| compound | symmetry | case | functional | remark | result | measured |
|---|---|---|---|---|---|---|
| Si2CGe | I-42d | (110) surface, 3.5 Å film | DFT (PBEsol) | - | VBM depth below vacuum 4.98 eV | - |
| RuNiSi₂ (001) surface | P2₁ | 4.6-Å-thick slab | MACE-MPA-0 (machine-learned potential) | - | specific surface energy 1.60 J/m^2 | - |
| InGaS₂ | - | nanosheet | PBEsol+D3 | doubtful | VBM depth below vacuum 6.49 eV | - |
| Al₅GaN₆ (101̄0) surface | P31m | 9.4-Å-thick slab | HSE06 hybrid DFT | - | EA 2.53 eV | - |
| AgAl₃ (010) surface | R3̄m | 5.8-Å-thick slab | r2SCAN meta-GGA | doubtful: it includes the strain energy of another functional's geometry | specific surface energy 0.96 J/m^2 | - |
| AgCuS (010) surface | Cmcm | 13.5-Å-thick slab | DFT (PBEsol) | - | avg. NN distance r_NN 2.265 angstrom; z_max − z_min of the slab's atomic positions 12.78 angstrom; shortest interatomic distance 2.110 angstrom | - |
| CoAs2 | P21/c | (010) surface, 5.8 Å film | DFT (PBEsol) | - | EA 4.69 eV | - |
| AlGaP₂ | P4̄m2 | - | DFT (PBEsol) | - | volume per atom 20.3 A^3/atom | - |
| CsKMnH₆ | F4̄3m | neutral missing K atom, simulation box of 36 atoms | DFT (PBEsol) | - | total spin magnetic moment of the cell 11 μB; largest local spin magnetic moment μ_spin 2.624 μB | - |
| MoTe2 | - | Sb substituting for Te in a sheet, 12.5% Sb | DFT (PBE) | doubtful | work function φ 4.93 eV | - |
| La₂YNbO₇ | Ama2 | - | DFT (PBEsol) | - | formation energy from the elements -3.44 eV/atom | - |
| CdTeMoO6 | P-421m | sheet, 2 layers | HSE06@PBE | - | VBM depth below vacuum 8.86 eV | - |
| Sn2GeSi | R3m | (11-20) surface, 4.3 Å film, hydrogen-capped | DFT (PBE) | doubtful: it includes the strain energy of another functional's geometry | surface formation energy with respect to the bulk and H₂ molecules 0.350 J/m^2 | - |
| Ag₂PdO₂ | Immm | - | DFT (PBE) | - | volume per atom 14.2 A^3/atom | volume 13.56 Å³/atom (diffraction) |
| Pd | Fm3̄m | - | DFT (PBEsol) | doubtful | N(E) within ~0.4 eV of E_F 1.621 states/eV per atom | - |
| ε-Ti₂N (001) surface | - | 7.6-Å-thick slab | RPBE | - | work function φ 2.49 eV | - |